Crystal & Space group & System & Theory & Remark & Result & expt. \\
\hline
MnZrO3 & #161 & - & PBEsol & not the ground state & mass per unit volume 5.384 g cm⁻³; mean nearest-neighbor separation 2.055 angstrom; cell length a 5.373 angstrom; lattice constant c 14.37 angstrom; average of the 6 shortest interatomic distances from the Zr site 2.107 angstrom & - \\
SnHfO4 & #65 & - & revPBE & - & lowest optical phonon frequency at Γ (imaginary shown as negative) 113.4 cm^-1 & - \\
lonsdaleite-type tin & - & - & PBEsol & without LO-TO splitting & top zone-centre optical mode 189 cm^-1 & Sn (β-Sn, I41/amd): highest zone-centre phonon 132.5 cm⁻¹ (Γ5 mode, neutron scattering) \\
MgCdNi4O8 & I-4m2 & - & PBE & - & volume 10.7 Å3/atom & - \\
Hf2ZrSnO8 & #6 & - & PBEsol & - & average of the 7 shortest interatomic distances from the Sn site 2.164 angstrom & - \\
Fe2CoIn & P4/mmm & - & PET-OMat-S (machine-learned potential) & without LO-TO splitting & top zone-centre optical mode 249 cm^-1 & - \\
CoNi3Si8 & #47 & +1% biaxial strain in the (001) plane & PET-MAD-S 1.6 (machine-learned potential) & - & volume 12.9 Å3/atom & - \\
argutite (germanium dioxide) & - & - & rev-vdW-DF2 & - & Voigt–Reuss–Hill shear modulus 128.6 GPa; Young's modulus E in the Hill approximation 318.0 GPa; elastic stiffness coefficient c11 274.0 GPa; elastic stiffness coefficient c12 133.0 GPa; elastic stiffness coefficient c13 144.6 GPa & shear modulus 150 GPa (tetragonal), Young's modulus 378 GPa (tetragonal, isotropic average), C11 337.2 GPa (single crystal, ultrasonics), C12 188.2 GPa (rutile structure, 298 K), C13 187.4 GPa (rutile structure, 298 K) \\
TiFeCl6 & - & sheet & revPBE & - & workfunction 5.72 eV & - \\
Zn2SeTe & R-3m & - & MACE-MPA-0 (machine-learned potential) & - & Voigt–Reuss–Hill shear modulus 27.90 GPa; Young's modulus E in the Hill approximation 72.24 GPa; elastic stiffness coefficient c11 93.02 GPa; elastic stiffness coefficient c12 40.08 GPa; elastic stiffness coefficient c13 40.38 GPa; elastic stiffness coefficient c33 99.99 GPa & - \\
LaNiGa2 & #65 & at 6 GPa & PBEsol & - & longest La bond length in the first coordination shell 3.275 angstrom; volume change -5.549 % & - \\
MoSeTe & - & isolated sheet, +3% biaxial strain in its plane & PBEsol & - & calculated band gap 1.02 eV & - \\